Relaxed structures from a DFT study of Rh on Si's site in HfSiO4 (I41/amd)

They can include metastable forms and reference structures, such as a clean host or a free molecule. Learned potentials proposed many of the starting structures, and made any amorphous part.

A periodic cell (Hf16O64RhSi15, charge +2, net moment 1 μB), relaxed in HSE06 with forces of up to 0.22 eV/Å left:
96
Lattice="6.5812 -6.5812 5.9708 6.5812 6.5812 5.9708 -6.5812 -6.5812 5.9708" pbc="T T T"
O -1.203 -1.601 2.658
O 1.203 -1.601 2.658
O 1.353 1.268 3.356
Si 0 -1.661 3.745
Hf 3.408 1.643 3.761
O 3.273 -2.856 4.151
O 3.306 -0.428 4.162
O 0 -2.89 4.797
O 0 -0.479 4.871
Hf 0.001 -4.949 5.212
Si 3.283 -1.647 5.231
O -2.073 -4.926 5.644
O 2.074 -4.926 5.645
O 4.516 -4.95 5.655
O -4.515 -4.95 5.654
O 2.078 1.648 5.662
O 4.512 1.665 5.657
O 2.074 -1.657 6.318
O 4.504 -1.631 6.29
Si -3.288 -4.947 6.722
Si 3.289 -4.947 6.723
Hf 6.581 -1.488 6.678
Si 3.293 1.652 6.737
Hf 6.581 4.929 6.734
Hf 0.001 -1.674 6.756
O 6.58 -3.621 7.01
O 0 -6.12 7.134
O 6.582 -5.999 7.111
O 0 -3.718 7.116
O 6.582 0.518 7.109
O 6.582 2.905 7.176
O -3.209 -6.162 7.789
O 3.209 -6.162 7.789
O -3.353 -3.745 7.819
O 3.354 -3.744 7.819
O 3.282 0.439 7.807
O 3.32 2.861 7.812
Hf -3.293 -8.228 8.224
Hf 3.294 -8.228 8.221
Si 0.001 -4.902 8.201
Hf 3.287 -1.636 8.207
Si 6.581 1.677 8.234
Rh 6.581 -4.695 8.424
O -1.207 -8.189 8.647
O 1.208 -8.189 8.647
O -1.209 -1.643 8.648
O 1.21 -1.644 8.649
O 5.365 -1.568 8.555
O 7.798 -1.569 8.555
O 5.229 -5.314 9.327
O -1.187 -4.89 9.294
O 1.188 -4.89 9.295
O 5.379 1.608 9.313
O 7.784 1.608 9.313
Si 6.582 -1.732 9.599
Si 0 -8.175 9.725
Hf 3.175 -4.938 9.729
Si 0 -1.61 9.727
Hf 3.296 1.643 9.711
Hf 9.866 1.643 9.714
O 3.31 -9.436 10.121
O 3.276 -7.009 10.133
O 6.581 -3.307 10.086
O 3.313 -2.862 10.123
O 9.851 -2.863 10.123
O 3.305 -0.436 10.133
O 9.858 -0.435 10.132
O 0.001 -9.381 10.787
O 0.001 -6.941 10.771
O 0 -2.818 10.814
O 6.581 -0.699 10.837
O 0.001 -0.395 10.805
Hf 0 -11.465 11.12
Si 3.299 -8.228 11.202
Hf -0.001 -4.87 11.217
Si 3.309 -1.65 11.208
Si 9.854 -1.65 11.207
Hf 6.582 -5.057 11.321
O 2.071 -4.916 11.627
O 4.504 -4.934 11.632
O 2.079 -8.213 12.261
O 4.507 -8.238 12.289
O 4.532 -1.713 12.278
O 8.631 -1.713 12.277
O 2.088 -1.621 12.285
O 11.076 -1.621 12.285
Si 3.289 -4.929 12.707
Hf 6.582 -1.574 12.8
O 6.581 -3.702 13.028
O 6.581 -6.136 13.156
O 3.3 -6.142 13.777
O 3.262 -3.721 13.783
Hf 3.295 -8.217 14.181
Si 6.582 -4.874 14.176
O 5.37 -4.864 15.243
O 7.793 -4.864 15.243

A periodic cell (Hf16O64RhSi15, charge +3), relaxed in DD-RSH-CAM with forces of up to 0.32 eV/Å left:
96
Lattice="6.5812 -6.5812 5.9708 6.5812 6.5812 5.9708 -6.5812 -6.5812 5.9708" pbc="T T T"
O -1.19 -1.563 2.655
O 1.192 -1.563 2.656
O 1.381 1.316 3.261
Si 0 -1.637 3.749
Hf 3.46 1.657 3.757
O 3.27 -2.838 4.15
O 3.292 -0.418 4.161
O 0 -2.863 4.79
O 0.001 -0.44 4.852
Hf 0 -4.922 5.207
Si 3.28 -1.634 5.23
O -2.081 -4.924 5.64
O 2.082 -4.921 5.64
O 2.079 1.651 5.65
O -4.519 -4.942 5.671
O 4.519 -4.948 5.67
O 4.508 1.667 5.66
O 2.076 -1.641 6.314
O 4.495 -1.623 6.288
Si -3.282 -4.939 6.721
Si 3.282 -4.94 6.721
Hf 6.582 -1.482 6.687
Si 3.289 1.656 6.732
Hf 6.581 4.886 6.718
Hf 0 -1.674 6.758
O 0.002 -6.105 7.122
O 6.587 -6.015 7.112
O 0.001 -3.718 7.114
O 6.571 -3.668 7.068
O 6.584 0.512 7.119
O 6.582 2.886 7.182
O -3.215 -6.149 7.787
O 3.209 -6.149 7.787
O -3.327 -3.747 7.819
O 3.331 -3.747 7.818
O 3.279 0.453 7.804
O 3.314 2.854 7.809
Hf -3.284 -8.23 8.219
Hf 3.285 -8.228 8.221
Si 0.002 -4.9 8.19
Hf 3.285 -1.629 8.207
Si 6.582 1.665 8.239
Rh 6.583 -4.786 8.4
O -1.2 -1.645 8.648
O 1.201 -1.646 8.648
O 5.373 -1.607 8.551
O 7.789 -1.617 8.551
O -1.199 -8.186 8.665
O 1.199 -8.187 8.665
O 5.204 -5.278 9.224
O -1.169 -4.898 9.291
O 1.172 -4.895 9.291
O 5.389 1.61 9.316
O 7.774 1.611 9.316
Si 6.58 -1.792 9.593
Si 0 -8.182 9.743
Hf 3.127 -4.925 9.726
Si 0 -1.618 9.726
Hf 3.309 1.648 9.714
Hf 9.855 1.647 9.714
O 6.575 -3.381 10.048
O 3.313 -9.419 10.121
O 3.29 -6.999 10.132
O 3.309 -2.855 10.128
O 9.856 -2.856 10.129
O 3.306 -0.439 10.134
O 9.854 -0.441 10.132
O 0 -9.382 10.814
O 0.001 -6.951 10.782
O 0 -2.826 10.809
O 6.583 -0.781 10.835
O 0.001 -0.411 10.806
Hf 0 -11.473 11.097
Si 3.302 -8.216 11.2
Hf 0.001 -4.886 11.226
Si 3.311 -1.647 11.209
Si 9.852 -1.647 11.21
Hf 6.582 -5.05 11.396
O 2.074 -4.913 11.63
O 4.503 -4.93 11.619
O 2.087 -8.204 12.259
O 4.506 -8.222 12.284
O 4.521 -1.704 12.289
O 8.642 -1.706 12.289
O 2.093 -1.628 12.284
O 11.069 -1.625 12.284
Si 3.294 -4.925 12.702
Hf 6.582 -1.557 12.814
O 6.581 -3.706 13.059
O 6.582 -6.126 13.185
O 3.302 -6.129 13.775
O 3.269 -3.727 13.779
Hf 3.297 -8.211 14.178
Si 6.582 -4.871 14.201
O 5.375 -4.864 15.258
O 7.789 -4.863 15.258

A periodic cell (Hf16O64RhSi15, charge +3), relaxed in DD-RSH-CAM with forces of up to 0.16 eV/Å left:
96
Lattice="6.5812 -6.5812 5.9708 6.5812 6.5812 5.9708 -6.5812 -6.5812 5.9708" pbc="T T T"
O -1.195 -1.622 2.645
O 1.19 -1.567 2.657
O 1.396 1.27 3.31
Si -0.009 -1.652 3.74
Hf 3.503 1.655 3.764
O 3.275 -2.839 4.151
O 3.301 -0.418 4.163
O -0.002 -2.872 4.795
O -0.009 -0.468 4.859
Hf -0.005 -4.921 5.212
Si 3.281 -1.635 5.23
O -2.101 -4.932 5.65
O 2.088 -4.921 5.645
O 2.062 1.655 5.627
O -4.554 -4.951 5.697
O 4.524 -4.965 5.672
O 4.51 1.668 5.661
O 2.077 -1.648 6.312
O 4.495 -1.617 6.287
Si -3.303 -4.936 6.727
Si 3.292 -4.945 6.727
Hf 6.581 -1.476 6.667
Si 3.271 1.657 6.719
Hf 6.578 4.86 6.716
Hf 0.003 -1.68 6.759
O 6.507 -3.619 7.042
O 0.014 -6.107 7.121
O 6.583 -6.007 7.11
O 0.013 -3.724 7.114
O 6.582 0.511 7.119
O 6.591 2.873 7.175
O 3.222 -6.151 7.792
O -3.26 -6.138 7.81
O -3.341 -3.746 7.827
O 3.348 -3.748 7.819
O 3.266 0.453 7.792
O 3.299 2.852 7.798
Hf -3.296 -8.233 8.223
Hf 3.296 -8.228 8.219
Si 0.04 -4.904 8.192
Hf 3.283 -1.629 8.206
Si 6.576 1.66 8.242
Rh 6.633 -4.616 8.453
O 7.791 -1.593 8.543
O -1.2 -1.653 8.647
O 1.202 -1.651 8.646
O 5.374 -1.585 8.556
O -1.204 -8.176 8.655
O 1.2 -8.187 8.654
O 5.284 -5.312 9.286
O -1.139 -4.903 9.287
O 1.21 -4.899 9.29
O 5.379 1.612 9.315
O 7.767 1.609 9.322
Si 6.587 -1.746 9.587
Si -0.001 -8.175 9.728
Hf 3.191 -4.934 9.724
Si 0.002 -1.616 9.723
Hf 3.296 1.643 9.701
Hf 9.85 1.642 9.718
O 6.618 -3.345 10.045
O 3.302 -9.432 10.123
O 3.299 -7.012 10.13
O 3.324 -2.855 10.131
O 9.858 -2.862 10.128
O 3.298 -0.436 10.132
O 9.853 -0.444 10.131
O -0.006 -9.377 10.791
O 0.002 -6.948 10.771
O 0 -2.831 10.804
O 6.582 -0.759 10.84
O -0.003 -0.41 10.8
Hf -0.016 -11.462 11.081
Si 3.301 -8.225 11.198
Hf 0.025 -4.89 11.223
Si 3.307 -1.644 11.209
Si 9.853 -1.65 11.208
Hf 6.528 -5.08 11.388
O 2.077 -4.918 11.625
O 4.488 -4.931 11.643
O 2.086 -8.208 12.255
O 4.503 -8.234 12.287
O 4.515 -1.691 12.292
O 8.641 -1.705 12.283
O 2.086 -1.625 12.282
O 11.075 -1.626 12.278
Si 3.274 -4.926 12.715
Hf 6.584 -1.56 12.815
O 6.568 -3.708 13.045
O 6.569 -6.13 13.176
O 3.289 -6.131 13.781
O 3.252 -3.725 13.785
Hf 3.302 -8.208 14.176
Si 6.575 -4.871 14.189
O 5.368 -4.86 15.246
O 7.778 -4.862 15.249

A periodic cell (Hf16O64RhSi15, charge +2, net moment 1 μB), relaxed in DD-RSH-CAM with forces of up to 0.15 eV/Å left:
96
Lattice="6.5812 -6.5812 5.9708 6.5812 6.5812 5.9708 -6.5812 -6.5812 5.9708" pbc="T T T"
O -1.193 -1.619 2.651
O 1.194 -1.619 2.652
O 1.334 1.313 3.383
Si 0 -1.661 3.739
Hf 3.391 1.641 3.762
O 3.279 -2.853 4.154
O 3.299 -0.44 4.16
O 0 -2.884 4.795
O 0.001 -0.49 4.864
Hf 0 -4.934 5.219
Si 3.282 -1.648 5.229
O -2.09 -4.927 5.647
O 2.091 -4.926 5.645
O -4.528 -4.965 5.673
O 4.528 -4.967 5.671
O 2.087 1.641 5.676
O 4.506 1.661 5.657
O 2.082 -1.657 6.317
O 4.495 -1.625 6.284
Si -3.295 -4.948 6.727
Si 3.295 -4.948 6.726
Hf 6.582 -1.496 6.665
Si 3.298 1.65 6.74
Hf 6.583 4.872 6.725
Hf -0.001 -1.673 6.753
O 6.578 -3.609 7.005
O 0.001 -6.109 7.132
O 6.584 -5.999 7.145
O 0 -3.723 7.123
O 6.583 0.513 7.113
O 6.581 2.877 7.17
O -3.228 -6.157 7.789
O 3.226 -6.157 7.788
O -3.35 -3.749 7.816
O 3.352 -3.75 7.815
O 3.291 0.447 7.812
O 3.324 2.851 7.813
Hf -3.297 -8.227 8.222
Hf 3.297 -8.226 8.225
Si 0 -4.904 8.206
Hf 3.289 -1.637 8.208
Si 6.582 1.662 8.236
Rh 6.581 -4.589 8.463
O 5.37 -1.566 8.549
O 7.792 -1.571 8.55
O -1.201 -8.183 8.642
O 1.201 -8.183 8.642
O -1.202 -1.638 8.649
O 1.202 -1.638 8.649
O 5.247 -5.276 9.346
O -1.186 -4.899 9.291
O 1.187 -4.898 9.291
O 5.388 1.609 9.314
O 7.776 1.609 9.314
Si 6.58 -1.72 9.587
Si 0 -8.174 9.715
Hf 3.191 -4.94 9.735
Si 0 -1.607 9.726
Hf 3.301 1.641 9.716
Hf 9.863 1.641 9.712
O 3.303 -9.434 10.125
O 3.283 -7.02 10.131
O 6.577 -3.288 10.07
O 3.309 -2.856 10.126
O 9.856 -2.856 10.126
O 3.303 -0.442 10.135
O 9.859 -0.443 10.134
O 0 -9.377 10.769
O 0 -6.953 10.765
O 0 -2.82 10.805
O 6.582 -0.71 10.83
O 0 -0.405 10.809
Hf 0.001 -11.45 11.099
Si 3.3 -8.229 11.2
Hf 0.002 -4.885 11.207
Si 3.308 -1.651 11.207
Si 9.855 -1.651 11.207
Hf 6.582 -5.066 11.311
O 2.077 -4.919 11.628
O 4.496 -4.94 11.646
O 2.087 -8.207 12.255
O 4.501 -8.238 12.287
O 4.522 -1.705 12.278
O 8.642 -1.706 12.279
O 2.09 -1.629 12.28
O 11.073 -1.627 12.281
Si 3.286 -4.931 12.71
Hf 6.581 -1.566 12.798
O 6.582 -3.704 13.029
O 6.582 -6.128 13.15
O 3.291 -6.135 13.782
O 3.26 -3.73 13.783
Hf 3.293 -8.218 14.176
Si 6.582 -4.874 14.168
O 5.377 -4.867 15.237
O 7.787 -4.867 15.237

A periodic cell (Hf16O64RhSi15, charge +1), relaxed in DD-RSH-CAM:
96
Lattice="6.5812 -6.5812 5.9708 6.5812 6.5812 5.9708 -6.5812 -6.5812 5.9708" pbc="T T T"
O -1.198 -1.615 2.65
O 1.198 -1.615 2.65
Si 0 -1.636 3.735
Hf 3.373 1.645 3.754
O 3.29 -2.845 4.148
O 3.305 -0.434 4.153
O 0.001 -2.849 4.8
O 0 -0.435 4.82
Hf 0 -4.937 5.225
Si 3.295 -1.642 5.225
O -4.502 -4.937 5.631
O -2.088 -4.936 5.65
O 2.088 -4.936 5.65
O 4.503 -4.936 5.631
O 2.102 1.645 5.674
O 4.515 1.645 5.653
O 2.091 -1.647 6.301
O 4.503 -1.632 6.297
Si -3.301 -4.937 6.714
Si 3.301 -4.937 6.714
Hf 0 -1.66 6.709
Hf 6.582 -1.563 6.695
Si 3.309 1.645 6.736
Hf 6.582 4.855 6.696
O 6.58 -6.192 6.965
O 6.581 -3.679 6.965
O 0 -6.139 7.124
O 0.001 -3.734 7.123
O 6.582 0.454 7.143
O 6.582 2.837 7.143
O -3.319 -6.135 7.8
O 3.321 -6.135 7.8
O -3.322 -3.739 7.8
O 3.322 -3.739 7.8
O 3.313 0.44 7.806
O 3.313 2.85 7.806
Hf -3.29 -8.227 8.21
Hf 3.291 -8.227 8.21
Si 0 -4.936 8.19
Rh 6.582 -4.935 8.21
Hf 3.291 -1.646 8.21
Si 6.582 1.645 8.23
O -1.205 -8.205 8.615
O 1.206 -8.205 8.614
O -1.205 -1.668 8.615
O 1.205 -1.668 8.615
O 5.384 -1.676 8.62
O 7.779 -1.676 8.62
O -1.191 -4.936 9.277
O 1.192 -4.936 9.277
O 5.379 1.645 9.296
O 7.784 1.645 9.297
O 5.325 -4.939 9.455
O 7.839 -4.941 9.455
Si 0 -8.209 9.685
Hf 3.21 -4.937 9.724
Si 0 -1.664 9.685
Si 6.582 -1.656 9.706
Hf 3.305 1.645 9.711
Hf 9.859 1.645 9.711
O 3.291 -9.427 10.119
O 3.277 -7.015 10.124
O 3.277 -2.857 10.123
O 9.886 -2.857 10.123
O 3.292 -0.446 10.12
O 9.872 -0.446 10.119
O 0 -9.416 10.747
O 0 -0.456 10.747
O 0 -7.002 10.767
O 0 -2.87 10.768
O 6.582 -2.859 10.788
O 6.582 -0.444 10.771
Hf 0 -11.517 11.085
Si 3.287 -8.223 11.195
Hf 0 -4.936 11.196
Si 3.287 -1.65 11.195
Si 9.876 -1.65 11.196
Hf 6.582 -4.937 11.306
O 2.067 -4.936 11.623
O 4.48 -4.936 11.644
O 2.079 -8.213 12.267
O 4.491 -8.228 12.272
O 2.079 -1.66 12.268
O 11.084 -1.66 12.268
O 4.491 -1.646 12.271
O 8.672 -1.645 12.272
Si 3.273 -4.936 12.706
Hf 6.582 -1.632 12.68
O 6.582 -6.145 13.12
O 6.582 -3.728 13.119
O 3.269 -6.142 13.776
O 3.269 -3.731 13.776
Hf 3.291 -8.227 14.181
Si 6.582 -4.936 14.181
O 5.373 -4.936 15.242
O 7.79 -4.936 15.242

A periodic cell (Hf16O64RhSi15, net moment 1 μB), relaxed in DD-RSH-CAM:
96
Lattice="6.5812 -6.5812 5.9708 6.5812 6.5812 5.9708 -6.5812 -6.5812 5.9708" pbc="T T T"
O -1.202 -1.599 2.647
O 1.194 -1.601 2.648
Si -0.004 -1.63 3.731
Hf 3.315 1.644 3.773
O 3.281 -2.843 4.146
O 3.299 -0.436 4.156
O -0.005 -2.856 4.786
O -0.005 -0.458 4.843
Hf -0.005 -4.937 5.224
Si 3.289 -1.643 5.224
O -4.483 -4.937 5.605
O 4.476 -4.937 5.607
O -2.086 -4.937 5.661
O 2.078 -4.937 5.661
O 2.105 1.645 5.723
O 4.512 1.644 5.656
O 2.09 -1.652 6.301
O 4.497 -1.634 6.292
Si -3.311 -4.937 6.716
Si 3.302 -4.937 6.717
Hf -0.005 -1.661 6.702
Hf 6.577 -1.615 6.673
Hf 6.577 4.906 6.675
Si 3.322 1.644 6.753
O 6.581 -6.174 6.875
O 6.58 -3.696 6.872
O -0.004 -6.138 7.12
O -0.004 -3.736 7.12
O 6.577 0.444 7.144
O 6.577 2.847 7.144
O -3.341 -6.135 7.8
O 3.332 -6.135 7.801
O -3.343 -3.739 7.8
O 3.333 -3.739 7.801
O 3.331 0.435 7.818
O 3.331 2.854 7.818
Hf -3.302 -8.221 8.209
Hf 3.293 -8.221 8.209
Si -0.005 -4.937 8.197
Rh 6.573 -4.933 8.209
Hf 3.293 -1.653 8.209
Si 6.577 1.645 8.221
O -1.214 -8.182 8.599
O 1.205 -8.182 8.6
O -1.214 -1.691 8.6
O 1.205 -1.691 8.6
O 5.379 -1.693 8.617
O 7.775 -1.692 8.617
O -1.207 -4.936 9.273
O 1.196 -4.936 9.274
O 5.376 1.644 9.297
O 7.777 1.645 9.298
O 5.336 -4.941 9.546
O 7.814 -4.942 9.543
Si -0.005 -8.191 9.664
Hf 3.255 -4.937 9.745
Si -0.004 -1.682 9.664
Si 6.577 -1.662 9.701
Hf 3.3 1.645 9.716
Hf 9.854 1.644 9.717
O 3.292 -9.424 10.117
O 3.273 -7.017 10.127
O 3.274 -2.857 10.126
O 9.88 -2.857 10.126
O 3.292 -0.45 10.117
O 9.863 -0.45 10.117
O -0.005 -9.408 10.694
O -0.005 -0.465 10.695
O -0.005 -7 10.761
O -0.005 -2.872 10.762
O 6.577 -2.836 10.811
O 6.577 -0.438 10.757
Hf -0.004 -11.518 11.096
Si 3.283 -8.225 11.194
Hf -0.005 -4.936 11.194
Si 3.283 -1.649 11.194
Si 9.871 -1.649 11.194
Hf 6.577 -4.938 11.292
O 2.059 -4.937 11.627
O 4.466 -4.937 11.695
O 2.076 -8.215 12.262
O 4.482 -8.233 12.272
O 2.076 -1.659 12.262
O 11.078 -1.658 12.263
O 4.483 -1.641 12.271
O 8.671 -1.641 12.272
Si 3.249 -4.937 12.725
Hf 6.577 -1.632 12.672
O 6.577 -6.154 13.13
O 6.577 -3.719 13.129
O 3.241 -6.147 13.789
O 3.241 -3.727 13.789
Hf 3.279 -8.235 14.18
Si 6.577 -4.937 14.18
O 5.359 -4.937 15.23
O 7.794 -4.937 15.23

A periodic cell (Hf16O64RhSi15, charge -1), relaxed in DD-RSH-CAM with forces of up to 0.16 eV/Å left:
96
Lattice="6.5812 -6.5812 5.9708 6.5812 6.5812 5.9708 -6.5812 -6.5812 5.9708" pbc="T T T"
O -1.208 -1.587 2.663
O 1.196 -1.603 2.651
Si 0 -1.633 3.734
Hf 3.211 1.64 3.747
O 3.288 -2.844 4.149
O 3.287 -0.44 4.155
O -0.005 -2.874 4.777
O 0.036 -0.504 4.885
Hf -0.002 -4.941 5.22
Si 3.294 -1.646 5.223
O -4.439 -4.975 5.556
O 4.493 -4.923 5.638
O 4.493 1.648 5.644
O -2.069 -4.939 5.664
O 2.086 -4.931 5.663
O 2.091 1.639 5.707
O 2.103 -1.676 6.312
O 4.503 -1.638 6.285
Hf 6.598 -1.628 6.623
Si -3.31 -4.942 6.707
Si 3.304 -4.948 6.728
Hf 0.004 -1.668 6.713
Si 3.309 1.641 6.738
Hf 6.579 5.008 6.694
O 6.822 -3.626 6.763
O 6.63 -6.104 6.919
O -0.005 -6.138 7.113
O -0.003 -3.739 7.12
O 6.572 0.462 7.134
O 6.569 2.881 7.152
O 3.297 -6.155 7.794
O -3.34 -6.139 7.789
O 3.372 -3.755 7.818
O -3.354 -3.735 7.779
O 3.326 0.426 7.801
O 3.321 2.85 7.807
Hf -3.311 -8.214 8.206
Hf 3.291 -8.221 8.203
Si -0.026 -4.941 8.202
Rh 6.371 -4.736 8.207
Hf 3.302 -1.663 8.205
Si 6.579 1.665 8.209
O 1.201 -8.168 8.572
O -1.225 -8.146 8.568
O -1.212 -1.683 8.604
O 1.213 -1.689 8.61
O 5.393 -1.73 8.594
O 7.793 -1.659 8.617
O -1.242 -4.931 9.261
O 1.177 -4.932 9.277
O 5.377 1.64 9.291
O 7.777 1.643 9.299
O 7.742 -4.99 9.491
Si -0.015 -8.161 9.629
O 5.264 -5.189 9.65
Si -0.003 -1.671 9.673
Si 6.586 -1.665 9.683
Hf 3.306 1.635 9.697
Hf 9.863 1.647 9.728
Hf 3.266 -4.959 9.788
O 3.298 -9.436 10.115
O 3.24 -7.039 10.124
O 3.278 -2.864 10.125
O 9.871 -2.856 10.115
O 3.313 -0.463 10.1
O 9.877 -0.445 10.128
O -0.036 -9.39 10.621
O -0.004 -6.983 10.74
O -0.001 -0.453 10.704
O 6.57 -0.449 10.749
O -0.01 -2.855 10.768
O 6.559 -2.855 10.773
Hf 0.037 -11.497 11.126
Si 3.292 -8.235 11.191
Hf -0.035 -4.909 11.191
Si 3.285 -1.655 11.188
Si 9.874 -1.654 11.191
Hf 6.555 -4.981 11.256
O 2.04 -4.938 11.642
O 4.448 -4.903 11.761
O 2.096 -8.186 12.26
O 4.494 -8.239 12.267
O 8.665 -1.657 12.254
O 11.075 -1.65 12.267
O 2.078 -1.649 12.256
O 4.482 -1.649 12.263
Hf 6.573 -1.644 12.655
Si 3.218 -4.927 12.753
O 6.575 -6.161 13.136
O 6.575 -3.713 13.126
O 3.226 -6.144 13.809
O 3.201 -3.718 13.815
Hf 3.278 -8.233 14.179
Si 6.57 -4.931 14.177
O 5.351 -4.935 15.227
O 7.799 -4.937 15.217

A periodic cell (Hf16O64RhSi15, charge -2, net moment 1 μB), relaxed in DD-RSH-CAM with forces of up to 0.15 eV/Å left:
96
Lattice="6.5812 -6.5812 5.9708 6.5812 6.5812 5.9708 -6.5812 -6.5812 5.9708" pbc="T T T"
O 1.194 -1.609 2.647
O -1.226 -1.613 2.688
Si 0.002 -1.639 3.729
Hf 3.16 1.649 3.751
O 3.287 -2.839 4.146
O 3.277 -0.441 4.16
O 0.003 -2.877 4.777
O 0.088 -0.51 4.876
Hf 0 -4.943 5.22
Si 3.297 -1.646 5.223
O -4.433 -5.032 5.565
O 4.487 -4.896 5.63
O -2.065 -4.946 5.664
O 2.089 -4.927 5.666
O 2.094 1.623 5.738
O 4.499 1.648 5.658
O 2.114 -1.689 6.32
O 4.507 -1.642 6.283
Hf 6.615 -1.637 6.603
Si 3.31 -4.957 6.731
Si -3.304 -4.945 6.712
O 6.938 -3.578 6.743
Hf 0.013 -1.663 6.704
Si 3.319 1.634 6.75
Hf 6.571 5.06 6.69
O 6.519 -6.146 6.927
O -0.003 -6.138 7.111
O 0.001 -3.742 7.12
O 6.573 0.458 7.139
O 6.567 2.876 7.147
O 3.271 -6.177 7.772
O -3.334 -6.137 7.795
O 3.385 -3.764 7.82
O -3.33 -3.717 7.752
O 3.34 0.417 7.811
O 3.319 2.84 7.82
Hf -3.321 -8.203 8.205
Hf 3.291 -8.226 8.208
Si -0.028 -4.943 8.208
Rh 6.172 -4.533 8.206
Hf 3.313 -1.674 8.206
Si 6.581 1.667 8.204
O 1.194 -8.179 8.563
O -1.231 -8.139 8.565
O -1.202 -1.681 8.591
O 1.221 -1.702 8.6
O 5.403 -1.749 8.591
O 7.815 -1.632 8.64
O -1.238 -4.928 9.265
O 1.181 -4.934 9.272
O 5.38 1.639 9.292
O 7.777 1.642 9.3
O 7.784 -4.881 9.485
Si -0.019 -8.162 9.622
O 5.216 -5.298 9.668
Si 0.005 -1.681 9.662
Si 6.595 -1.671 9.681
Hf 3.301 1.625 9.709
Hf 9.873 1.653 9.728
Hf 3.275 -4.976 9.809
O 3.282 -9.457 10.137
O 3.206 -7.061 10.113
O 3.28 -2.868 10.129
O 9.887 -2.843 10.108
O 3.328 -0.476 10.092
O 9.891 -0.436 10.14
O -0.052 -9.393 10.606
O 0.004 -6.984 10.731
O 0.016 -0.456 10.674
O 6.565 -0.45 10.745
O -0.01 -2.86 10.754
O 6.535 -2.849 10.782
Hf 0.04 -11.511 11.194
Si 3.297 -8.24 11.191
Hf 6.569 -4.982 11.188
Hf -0.039 -4.904 11.191
Si 3.285 -1.658 11.188
Si 9.873 -1.654 11.191
O 2.041 -4.947 11.651
O 4.45 -4.893 11.777
O 4.513 -8.224 12.246
O 8.656 -1.67 12.243
O 2.118 -8.148 12.269
O 11.063 -1.667 12.275
O 2.08 -1.638 12.252
O 4.478 -1.649 12.265
Hf 6.566 -1.653 12.654
Si 3.219 -4.924 12.76
O 6.583 -6.163 13.129
O 6.577 -3.714 13.126
O 3.236 -6.137 13.82
O 3.196 -3.711 13.817
Hf 3.283 -8.234 14.174
Si 6.573 -4.935 14.176
O 5.353 -4.939 15.227
O 7.801 -4.944 15.224

A periodic cell (Hf16O64RhSi15, charge -3, net moment 2 μB), relaxed in DD-RSH-CAM with forces of up to 0.11 eV/Å left:
96
Lattice="6.5812 -6.5812 5.9708 6.5812 6.5812 5.9708 -6.5812 -6.5812 5.9708" pbc="T T T"
O -1.233 -1.638 2.681
O 1.195 -1.623 2.658
Si -0.009 -1.64 3.723
Hf 3.149 1.643 3.761
O 3.281 -2.844 4.151
O 3.295 -0.449 4.165
O 0.004 -2.871 4.781
O 0.027 -0.501 4.858
Hf 0.014 -4.942 5.224
Si 3.292 -1.652 5.228
O -4.384 -5.135 5.542
O 4.486 -4.905 5.63
O -2.043 -4.939 5.667
O 2.094 -4.938 5.658
O 4.5 1.644 5.67
O 2.093 1.642 5.752
O 2.091 -1.66 6.299
O 4.483 -1.659 6.311
O 7.251 -3.552 6.641
Hf 6.603 -1.72 6.637
Si -3.29 -4.959 6.71
Si 3.31 -4.949 6.735
Hf 0.004 -1.65 6.705
Hf 6.571 5.059 6.671
Si 3.317 1.643 6.758
O 6.575 -6.191 6.918
O 0.01 -6.141 7.119
O 0.007 -3.741 7.124
O 6.589 0.444 7.138
O 6.572 2.86 7.148
O -3.31 -3.72 7.739
O 3.265 -6.173 7.772
O -3.307 -6.145 7.798
O 3.277 -3.739 7.8
O 3.327 0.426 7.816
O 3.331 2.85 7.829
Rh 6.141 -4.356 8.082
Hf -3.327 -8.205 8.206
Hf 3.284 -8.221 8.214
Si -0.023 -4.943 8.213
Hf 3.299 -1.671 8.207
Si 6.588 1.649 8.203
O -1.242 -8.12 8.55
O 1.18 -8.207 8.6
O -1.216 -1.695 8.59
O 1.21 -1.71 8.593
O 5.369 -1.642 8.633
O 7.805 -1.632 8.649
O -1.234 -4.935 9.265
O 1.177 -4.948 9.283
O 5.386 1.635 9.294
O 7.784 1.646 9.3
O 7.817 -4.924 9.483
Si -0.058 -8.178 9.639
O 5.196 -5.149 9.626
Si -0.004 -1.697 9.655
Si 6.584 -1.659 9.691
Hf 3.302 1.615 9.707
Hf 9.89 1.646 9.73
Hf 3.287 -4.966 9.809
O 3.247 -7.061 10.1
O 3.266 -2.868 10.133
O 9.875 -2.846 10.114
O 3.321 -0.482 10.086
O 9.877 -0.443 10.145
O 3.254 -9.458 10.163
O -0.205 -9.407 10.608
O -0.01 -7.002 10.744
O -0.013 -2.877 10.747
O 0.017 -0.471 10.655
O 6.546 -2.828 10.801
O 6.584 -0.44 10.762
Hf 6.57 -4.969 11.129
Hf 0.069 -11.527 11.245
Si 3.29 -8.225 11.199
Hf -0.035 -4.931 11.201
Si 3.282 -1.657 11.186
Si 9.865 -1.657 11.197
O 2.044 -4.944 11.659
O 4.454 -4.939 11.785
O 4.508 -8.235 12.251
O 2.123 -8.061 12.275
O 2.086 -1.652 12.258
O 8.656 -1.67 12.262
O 11.058 -1.668 12.271
O 4.481 -1.646 12.254
Hf 6.565 -1.659 12.667
Si 3.224 -4.936 12.765
O 6.597 -6.168 13.13
O 6.565 -3.715 13.129
O 3.231 -6.138 13.837
O 3.21 -3.713 13.811
Hf 3.269 -8.237 14.173
Si 6.573 -4.939 14.178
O 5.347 -4.965 15.219
O 7.8 -4.922 15.231
